compound & space group & theory & calculated minimum vertical gap between the valence and conduction bands [eV] & measured \\
\hline
La2CoIrO6 & No. 14 & r2SCAN+U & 0.22 & band gap = 0.26 eV (thermal activation of resistivity) \\
MgZn3O4 & No. 8 & r2SCAN & 1.82 & MgZn3O4 (alloy, P63mc): band gap = 3.83 eV (film, optical absorption) \\